compound & symmetry & theory & remark & E_form [eV/atom] & experiment \\
\hline
Ga2Ti2O7 & C2/m & PBEsol & - & -2.49 & - \\
Zn2PbS3 & P-3m1, trigonal & r²SCAN & - & -0.62 & - \\
Al7P6Sb & R3m, rhombohedral & mBEEF & doubtful: it includes the strain energy of another functional's geometry & -0.66 & - \\
Co2Ag2Sn3 & Amm2, orthorhombic & r²SCAN & doubtful: it includes the strain energy of another functional's geometry & 0.35 & - \\
YNiMn & Pmma, orthorhombic & WC & doubtful: it includes the strain energy of another functional's geometry & -0.08 & - \\
Sr2PbH8 & C2/m, monoclinic & MS2 & doubtful: it includes the strain energy of another functional's geometry & -0.05 & - \\
Hf2RuPdP2 & Ama2, orthorhombic & LDA & doubtful: it includes the strain energy of another functional's geometry & -0.83 & - \\
Cs2LiCoC6N6 & Fm-3m, cubic & WC & doubtful: it includes the strain energy of another functional's geometry & -0.17 & - \\
Ruddlesden–Popper Ba3Zr2O7 & - & r²SCAN & - & -3.53 & - \\
rhombohedral perovskite lanthanum cobaltite & - & LDA & doubtful: it includes the strain energy of another functional's geometry & -2.54 & formation enthalpy = -1232 kJ/mol (powder, 298.15 K, acid solution calorimetry) \\
SrMgF4 & Cmcm & PBEsol & - & -3.69 & - \\
Sr2CuSeO6 & I4/m, tetragonal & LDA & doubtful: it includes the strain energy of another functional's geometry & -2.00 & - \\